Computed values

DFT (PBEsol) predicts that L21 CrCo$_{2}$Al (biaxially strained by -1% in the (001) plane) has a density of states N(E) averaged over approximately E$_{F}$ ± 0.2 eV of 0.988 states/eV per atom, a Fermi-surface average of v$_{F}$ of 1.243 10⁵ m/s, a spin polarisation of the electronic states near the Fermi level of 99.50 %, a largest on-site spin moment of 1.460 μB, an E(ε) − E(0) of 1.664 meV per atom and an avg. in-plane stress (+ = tension) of -2.394 GPa.
SCAN gives Cu$_{2}$HgIn$_{2}$Se$_{3}$S$_{2}$ (Cm, #8) (remark: doubtful: it includes the strain energy of another functional's geometry) a formation energy of -0.5 eV/atom.
DFT (r2SCAN) predicts that TiPtSi (F$\bar{4}$3m, #216) has a polycrystalline shear modulus in the Voigt-Reuss-Hill approximation of 77.62 GPa, a Hill-averaged Young's modulus of 203.6 GPa, an elastic stiffness coefficient c$_{11}$ of 251.5 GPa, an elastic stiffness coefficient c$_{12}$ of 144.8 GPa, an elastic stiffness coefficient c$_{44}$ of 99.76 GPa and a maximum zone-centre phonon frequency ω$_{max}$ of the modelled cell of 374.2 cm⁻¹.
DFT (r2SCAN) gives BaPdZnAl (R3m, #160) a density of states N(E) averaged over approximately E$_{F}$ ± 0.2 eV of 0.642 states/eV per atom, a Fermi-surface average of v$_{F}$ of 5.242 10⁵ m/s, an orientationally averaged unscreened plasma frequency of 4.951 eV, a free-carrier plasma energy in the ab plane of 5.883 eV, a c-axis Drude plasma frequency of 2.082 eV and a bulk resistivity × MFP, directional mean of 13.73 10⁻¹⁶ Ω m².
DFT (r2SCAN) predicts that TlZnF3 (Pm-3m) has a volume per atom of 14 Å³ per atom.
LAK predicts that SnGeSi$_{2}$O$_{8}$ (C2/m, #12) has a calculated energy gap of 3.6 eV.
AM05 gives Y6InBiO2 (Fm-3m) (-0.5% uniaxial strain along [110]) a density of states N(E) averaged over approximately E$_{F}$ ± 0.2 eV of 0.914 states/eV per atom.
r²SCAN0 predicts that Cd$_{4}$SSe$_{2}$Te (Pmm2, #25) has a calculated minimum direct band gap of 2.296 eV.
Experimentally, GeTe (R3m) has a formation enthalpy of -33.4 kJ/mol, or -0.173 eV/atom (298 K). DFT-LDA gives GeTe (Cmcm) (remark: doubtful: it includes the strain energy of another functional's geometry) a formation energy of 0.0 eV/atom.
SevenNet-l3i5 (machine-learned potential) gives Hf$_{3}$CB$_{2}$ (I4/mmm, #139) a polycrystalline shear modulus in the Voigt-Reuss-Hill approximation of 123.9 GPa, a Hill-averaged Young's modulus of 310.9 GPa, an elastic stiffness coefficient c$_{11}$ of 370.4 GPa, an elastic stiffness coefficient c$_{12}$ of 202.9 GPa, an elastic stiffness coefficient c$_{13}$ of 50.64 GPa and an elastic stiffness coefficient c$_{33}$ of 551.3 GPa.
HSE06+D3 predicts that CSbO$_{3}$ (R$\bar{3}$m, #166) has a calculated minimum direct band gap of 2.727 eV.
DFT (r2SCAN) predicts that BaSr$_{3}$Mg$_{2}$As$_{2}$P$_{2}$ (Cm, #8) has an ε$_{s}$ of 14.
DFT (PBEsol) predicts that La$_{2}$Ir$_{2}$Zn (Immm, #71) has a volume per atom of 21 Å³ per atom.
DFT (PBEsol) gives Ga$_{7}$P$_{2}$Bi$_{2}$Sb$_{3}$ (R3m, #160) a formation energy of -0.1 eV/atom.
BEEF-vdW gives ScZn2 (P6/mmm) a density of states N(E) averaged over approximately E$_{F}$ ± 0.2 eV of 0.769 states/eV per atom and a Fermi-surface average of v$_{F}$ of 4.462 10⁵ m/s.
r²SCANh gives SrCaHgGe (I$\bar{4}$m2, #119) (remark: doubtful) a ΔH$_{mix}$ relative to Sr$_{2}$HgGe (Fm$\bar{3}$m) and Ca$_{2}$HgGe (Fm$\bar{3}$m) of 11.04 meV per atom.
hybrid DFT (HSE06) predicts that LiBaInSb$_{2}$ (I$\bar{4}$m2, #119) has a calculated minimum direct band gap of 0.536 eV.
DFT (r2SCAN) predicts that Y$_{2}$ZnPd$_{3}$ (R$\bar{3}$m, #166) has a density of states N(E) averaged over approximately E$_{F}$ ± 0.2 eV of 0.506 states/eV per atom, a polycrystalline shear modulus in the Voigt-Reuss-Hill approximation of 42.39 GPa, a Hill-averaged Young's modulus of 113.3 GPa, an elastic stiffness coefficient c$_{11}$ of 188.0 GPa, an elastic stiffness coefficient c$_{12}$ of 70.31 GPa and an elastic stiffness coefficient c$_{13}$ of 79.42 GPa.
PET-MAD-S 1.6 (machine-learned potential) predicts that CsRbV2P4 (F-43m) (remark: without LO-TO splitting) has a highest Γ-point phonon frequency of 475 cm⁻¹.
Measurements on unstrained NaAlSe2 (C2/c) find a volume of 24.88 Å³/atom (diffraction). DFT (r2SCAN) predicts that NaAlSe$_{2}$ (C2, #5) (under uniaxial strain of +1.2% in the [010] direction) has a volume per atom of 37 Å³ per atom.
optB86b-vdW gives ScRhCoCd (Imm2) a density of states N(E) averaged over approximately E$_{F}$ ± 0.4 eV of 1.074 states/eV per atom and a largest on-site spin moment of 0.000 μB.
DFT-LDA predicts that SrCa$_{2}$SSe$_{2}$ (Immm, #71) has a volume per atom of 25 Å³ per atom.
DFT (PBEsol) gives RuB (P$\bar{6}$m2, #187) a volume per atom of 10 Å³ per atom.
r²SCAN+D3(BJ) predicts that CaN$_{2}$Cl$_{2}$ (C2/m, #12) (remark: without LO-TO splitting) has a highest Γ-point phonon frequency of 2411 cm⁻¹.